hexagonal iron monogermanide | r2SCAN | energy of formation: 0.0 eV per atom
spinel zinc cobaltite | PBE0 (remark: without LO-TO splitting) | top optical phonon: 751 cm⁻¹ [experiment: ZnCo2O4 (spinel, Fd-3m): highest zone-centre phonon = 686.31 cm⁻¹ (A1g, Raman-active modes only, cation-disordered electrodeposited film)]
o-Fe7C3 (space group Pnma) | B3LYP (remark: it relaxed far from the starting structure) | volume: 10 Å³ per atom [experiment: volume = 9.31 Å³/atom (diffraction)]
TbMnO3 (terbium manganite) (space group Pnma) | vdW-DF-cx (remark: 4f moments left out) | spin moment of Mn: 2.99 μB [experiment: ordered moment = 3.95 μB (for Mn, the largest moment in an elliptical cycloid, at 12 K, by neutron diffraction, on a powder)]
wolframite nickel tungsten oxide | BEEF-vdW | lattice constant a: 4.645 Å | lattice constant b: 5.757 Å | lattice constant c: 4.969 Å | cell angle β: 89.98 degrees [experiment: a = 4.599, c = 4.907 Å (monoclinic wolframite, diffraction, on the paper's own axes)]
In3 Tm1 (space group Pm-3m) | vdW-DF3-opt2 | energy of formation: -0.4 eV per atom
Ba3V2O8 (barium orthovanadate) (space group R-3m) | r²SCAN0 | theoretical band gap: 6.6 eV [experiment: band gap = 3.8 eV (powder, diffuse reflectance)]
B1 caesium hydride | HSE06 | lattice constant a: 6.390 Å [experiment: a = 6.38 Å (NaCl type (B1))]